Calculations on AuScI4 [C2/m] (at 3 GPa) with PBE+D3(BJ) yield a volume of 31 A^3/atom.

Calculations on FeGe2 (iron digermanide) [Fmmm] (-1% isotropic strain within the (110) plane) with PBEsol yield a strain energy E_s of 3.043 meV per atom and a mean in-plane normal stress in the tension-positive convention of -3.519 GPa.

With WC, we obtain for Sr2HfTiO6 [P4/mmm] (remark: doubtful: it includes the strain energy of another functional's geometry) a formation energy per atom of -3.5 eV per atom.

With PBE, we obtain for rutile GeO2 [P42/mnm] (+0.75% biaxial strain in the (001) plane) a lowest zone-centre optic mode frequency (negative when imaginary) of 153.6 cm-1.

With PBEsol, we obtain for rock-salt lead telluride (+1% (001) biaxial strain, out-of-plane dimension fixed) an avg. NN distance r_NN of 3.222 Å, a shortest Te–neighbor distance in the first coordination shell of 3.222 Å and a largest Te–ligand distance in the first coordination shell of 3.254 Å.

With r2SCAN, we obtain for SrGaSnH [P3m1] (remark: without LO-TO splitting) a highest-frequency Γ mode without LO–TO splitting of 1246 cm-1.

Calculations on a 2D sheet of ZrReSe4 (in the MoReSe4 lattice) with PBEsol+SOC yield a near-Fermi-level density of states (DOS, window half-width ≈ 0.2 eV) of 0.668 states/eV per atom.

With PBE, we obtain for Sr2AlBiO6 [Fm-3m] (remark: doubtful: it includes the strain energy of another functional's geometry) a formation energy per atom of -2.2 eV per atom.

Calculations on TaNbSb2O10 [Pm] (+2.4% isotropic strain within the (001) plane) with PET-MAD-S 1.6 (machine-learned potential) yield a volume of 14 A^3/atom.

With r²SCAN+D3(BJ), we obtain for Cd3Be3SSe5 [P3m1] a calculated bandgap energy of 1.6 eV.

Calculations on TiW [Cmmm] (shear strain of +1.2% between the [010] and [100] directions) with PBEsol yield an avg. NN distance r_NN of 2.712 Å, a shortest W–neighbor distance in the first coordination shell of 2.712 Å and a largest W–ligand distance in the first coordination shell of 2.762 Å.

Calculations on Al3Sn [P63/mmc] with LDA yield a volume of 19 A^3/atom.

With r2SCAN, we obtain for K2TaCl6 (potassium hexachlorotantalate(IV)) [Fm-3m] (uniaxial strain ∥ [110]: +3%, transverse dimensions constant) an avg. NN distance r_NN of 2.646 Å, a shortest K–neighbor distance in the first coordination shell of 3.491 Å and a largest K–ligand distance in the first coordination shell of 3.595 Å.

Calculations on a 2D sheet of SnMgO2 (biaxial in-plane strain ε = +2%) with PBE yield a calculated bandgap energy of 2.3 eV.

In the lab, Se (P3121) shows a band gap of 1.8 eV (hexagonal selenium, quoted experimental value). With r²SCAN+D3(BJ), we obtain for Se (selenium) [P3121] (remark: doubtful: it relaxed to a cell whose proportions differ from the given one's by over 8%) a calculated bandgap energy of 1.1 eV.

With PBE, we obtain for Mn3Co3AsP2 [P-62m] (shear strain of +4.5% between the [1-100] and [11-20] directions) an avg. NN distance r_NN of 2.291 Å, a shortest As–neighbor distance in the first coordination shell of 2.339 Å and a largest As–ligand distance in the first coordination shell of 2.493 Å.